Calculated properties

WMoS4 (Pmma), sheet, 2 layers
functional: rev-vdW-DF2
average distance from each atom to its closest neighbor: 2.410 Å
thickness d from the bottommost to the topmost atom: 9.343 Å
mean interlayer distance: 6.198 Å

Ti3MoAl8 (Imm2), neutral O interstitial, 24-atom cell
functional: GGA-PBE
density of electronic states g(E) within roughly 0.4 eV on either side of the Fermi level: 0.568 states/eV per atom

Be3ZnO4 (Amm2), (010) surface, 17.0 Å film
functional: PBE+D3
CBM depth below vacuum: 4.01 eV

InN(101̄0) surface, 12.4 Å film
functional: HSE06 hybrid DFT
CBM depth below vacuum: 4.85 eV
experiment: InN (P63mc): electron affinity = 5.8 eV (approximate value)

6H-ZnS, Cl at the S position (Cl_S) (site 2 of 3), 16.7% Cl
functional: r2SCAN meta-GGA
remark: doubtful
M_tot per cell: 0.225 μ_B
highest spin moment of any atom: 0.045 μ_B

rhombohedral HfZr₃C₃N (R3m), neutral missing C atom (V_C) (site 2 of 3), 32-atom cell, from the pure elements
functional: r2SCAN meta-GGA
formation energy E_f: 2.00 eV

monoclinic W₂MoS₃Se₃ (Cm), 2D sheet, 2 layers
functional: optB88-vdW
remark: doubtful
VBM depth below vacuum: 5.55 eV

orthorhombic RuTiO₄(0 1 0) surface (Cmmm), 6.7 Å film
functional: GGA-PBE
net magnetization: 0.30 μB/atom

SnSe₂, neutral missing Se atom (V_Se) in a sheet, 36-atom cell, Se-rich
functional: MACE-MPA-0+D3(BJ) (machine-learned potential)
formation energy E_f: 1.31 eV

orthorhombic LiAgF₂(1 0 0) surface (Pmn2₁), 6.3 Å film
functional: GGA-PBE
E_surf: 0.27 J/m²

NbAs2 (C2/m), (010) surface, 5.1 Å film
functional: GGA-PBE
E_vac − E_F: 4.40 eV

rock-salt ZrN (Fm3̄m)
functional: r2SCAN+D3(BJ)-ATM
density of electronic states g(E) within roughly 0.4 eV on either side of the Fermi level: 0.323 states/eV per atom
Hill shear modulus: 162.5 GPa
Hill-averaged Young's modulus: 405.8 GPa
c11: 569.6 GPa
c12: 118.7 GPa
c44: 130.2 GPa
experiment: shear modulus = 153 GPa (rock salt, average shear modulus), Young's modulus = 510 GPa (fcc), C11 = 471 GPa (295 K, neutron scattering), C12 = 88 GPa (295 K, neutron scattering), C44 = 138 GPa (295 K, neutron scattering)

trigonal Si₆Ge₅Sn (P3m1), Co at the Si position (Co_Si) (site 3 of 6), 1 in 18
functional: GGA-PBEsol
density of electronic states g(E) within roughly 0.4 eV on either side of the Fermi level: 0.172 states/eV per atom

rhombohedral SiC(112̄0) surface (R3m), 7.7 Å film
functional: r2SCAN meta-GGA
E_vac − E_F: 4.95 eV
experiment: SiC (phase not stated): work function = 3.5 eV (thermionic emission)

rhombohedral BiI₃, 2D sheet, 1 layer
functional: HSE06@PBE
VBM depth below vacuum: 6.98 eV
experiment: BiI3 (R-3): ionisation energy = 6.3 eV (film, ultraviolet photoelectron spectroscopy)

monoclinic Ti₃Al₂N₅ (C2/m)
functional: GGA-PBEsol
E_form: -1.60 eV per atom

trigonal Ge₂Si (P3m1), In at the Ge position (In_Ge) (site 6 of 8), 12.5% In
functional: WC
remark: doubtful
M_tot per cell: 0.064 μ_B
highest spin moment of any atom: 0.018 μ_B

trigonal SnGe₁₁ (P3m1), P at the Ge position (P_Ge) (site 10 of 11), 1 in 44
functional: GGA-PBE
remark: doubtful
substitution energy E_sub: 0.21 eV

orthorhombic Ru₂Si(0 0 1) surface (Pnma), 14.8 Å film
functional: optB86b-vdW
remark: doubtful: it includes the strain energy of another functional's geometry
E_surf: 2.72 J/m²

orthorhombic In₂AlAs₂Sb(0 1 0) surface (Imm2), 8.6 Å film
functional: MS2
VBM depth below vacuum: 4.78 eV

tetragonal Sr₂ZrSnO₆ (I4/m)
functional: rigid-ion Morse (force field)
V/N: 13.7 Å3/atom

VCrB4 (Immm)
functional: DFT-LDA
remark: doubtful: it includes the strain energy of another functional's geometry
mixing enthalpy with respect to P6/mmm VB₂ and P6/mmm CrB₂: -5.916 meV per atom

ZrTiSi2 (Pmc21), (010) surface, 15.4 Å film
functional: BLYP
E_vac − E_F: 3.09 eV

monoclinic ordered In₀.₅Ga₀.₂₅Al₀.₂₅Sb₀.₆₂₅As₀.₃₇₅ (Pm)
functional: PET-OMAD-S (machine-learned potential)
V/N: 29.2 Å3/atom

InGaS2 (R3m), Cd substituting for Ga, 1 in 7
functional: PBE+D3
remark: doubtful: it includes the strain energy of another functional's geometry
substitution energy E_sub: 0.65 eV

MoO₃-II (P2₁/m), 2D sheet, 2 layers
functional: vdW-DF-cx
effective mass of electrons: 0.58 m₀

orthorhombic Ti₂CN (Cmmm), Sn at the Ti position (Sn_Ti) (site 1 of 4), 6.25% Sn
functional: r2SCAN meta-GGA
lattice parameter along the a axis: 6.102 Å
lattice parameter b: 12.23 Å
length of lattice vector c: 4.301 Å
average bond length at the dopant site (6 nearest neighbors): 2.188 Å
ΔV/V (per-atom volumes): 2.015 %

rhombohedral RbKSeBr₃Cl₃ (R3m)
functional: PBE+D3(BJ)
V/N: 29.8 Å3/atom

rhombohedral ordered Ga₁.₅Al₀.₅O₃ (R3), neutral missing O atom (V_O) (site 1 of 2), 40-atom cell, from the pure elements
functional: r2SCAN+D4
formation energy E_f: 5.46 eV

HfSnO4 (Cmmm), (010) surface, 13.7 Å film
functional: GGA-PBEsol
average distance from each atom to its closest neighbor: 2.021 Å
distance between the top and bottom atomic planes of the slab: 13.16 Å
shortest interatomic contact: 1.968 Å

monoclinic NbWS₂Se₂ (Cm), 2D sheet, 2 layers
functional: optB88-vdW
cleaving energy: 0.48 J/m²

Rb2SbCl6 (Fm-3m), (111) surface, 11.7 Å film
functional: r2SCAN meta-GGA
E_vac − E_F: 5.28 eV